Computed values

LuYGa2O6 (space group P4/mmm) / PBEsol / calculated band gap: 2.8 eV
ordered GaTe0.125Se0.875 (space group P3m1) / HSE06@PBE / calculated band gap: 1.2 eV
CoAl5 (space group R-3c), in the MoAl5 lattice / LDA / calculated band gap: 0.0 eV
NaIn (space group Pmmn), on the lattice of NaCd / PBEsol / calculated band gap: 0.0 eV
Mg4CdZnO6 (space group P2/m), at 12 GPa / LDA / calculated band gap: 2.8 eV
TaNbAsP (space group Pmm2), ε_biax = +0.75% in the (001) plane / r²SCAN / calculated band gap: 0.0 eV
InSbSTe2 (space group R3m) / HSE06 / calculated band gap: 0.5 eV
ordered Mg0.5Zn0.5O (space group P3m1), 50% unlike-species pairs, P3m1 ordering / HSE06@PBE / calculated band gap: 3.5 eV [measured: Mg0.5Zn0.5O (alloy, P63mc): band gap = 4.5 eV (film)]
BaTiO3 (space group Amm2), -2.4% biaxial strain in the (100) plane / revPBE / calculated band gap: 2.2 eV [measured: unstrained BaTiO3 (tetragonal, P4mm): band gap = 3.3 eV]
CaAg4Cd2Sn (space group R-3m) / LDA / calculated band gap: 0.0 eV
La2ScAlO6 (space group P4/mmm) / r²SCAN / calculated band gap: 3.4 eV
La2CoIn5Ga5 (space group I-4m2), ε_biax = -0.5% in the (100) plane / PBEsol / calculated band gap: 0.0 eV
HgMg2SeTe2 (space group I-4m2) / HSE06@PBE / calculated band gap: 1.4 eV
Mg3Zn4O7 (space group Cm), 43% unlike-species pairs, Cm ordering / LAK / calculated band gap: 2.2 eV
RuCo3 (space group R-3m), -2% biaxial strain in the (0001) plane / optB88-vdW / calculated band gap: 0.0 eV
ordered Mg0.5Zn0.5Se (space group P-4m2) / WC / calculated band gap: 1.7 eV
ordered Mg0.5Zn0.5Te (space group P3m1), ε_biax = +1.6% in the (0001) plane / HSE03 / calculated band gap: 1.9 eV
CO2 (space group P3221) / HSE06@PBE / calculated band gap: 8.5 eV
Ca2ZnN2 (space group I4/mmm), +1.2% uniaxial strain along [110] / HSE06@PBE / calculated band gap: 1.8 eV [measured: unstrained Ca2ZnN2 (crystalline Ca2ZnN2, I4/mmm): band gap = 1.6 eV (powder)]
sodium bismuth sulfide (space group R-3m) / HSE06@PBE / calculated band gap: 2.1 eV [measured: NaBiS2 (alloy, Fm-3m): band gap = 1.4 eV (nanostructure, optical absorption)]
HfZrSnS6 (space group P3m1), in the HfZrSnSe6 lattice / PBE+D3(BJ) / calculated band gap: 1.1 eV
ScGeSe2I (space group I-4m2), ε_biax = -2.4% in the (001) plane / LAK / calculated band gap: 0.8 eV
AuCuSn8 (space group C222), under biaxial strain of -3.6% in the (100) plane, other dimensions fixed / PBE / calculated band gap: 0.0 eV
Sn3GeSi2N8 (space group Pm) / GLLB-SC / calculated band gap: 2.4 eV
Lu2ZrN2S2 (space group P-6m2) / revPBE / calculated band gap: 1.0 eV
Ge2TeSe (space group Pmc21), -1.2% biaxial strain in the (001) plane / HSE06 (remark: doubtful: the step to a band edge, which was taken from another method's bands, may not hold here) / calculated band gap: 0.8 eV
Pb3Ge5 (space group Pm), in the Sn3Ge5 lattice / MS2 / calculated band gap: 0.0 eV
NiCu4 (space group R-3m) / WC / calculated band gap: 0.0 eV [measured: Cu0.8Ni0.2 (alloy): band gap = 0 eV (metallic, no gap)]
YCu2GaO4 (space group P-3m1), in the ScCu2GaO4 lattice / LDA / calculated band gap: 1.2 eV
ordered KCl0.75Br0.25 (space group Pmmm), under biaxial strain of +2.4% in the (010) plane, other dimensions fixed / LAK / calculated band gap: 5.6 eV
Zr3O (space group R-3c), +1% axial strain in the [0001] direction / AM05 / calculated band gap: 0.0 eV
In5AlPSb5 (space group Cm) / PBE / calculated band gap: 0.0 eV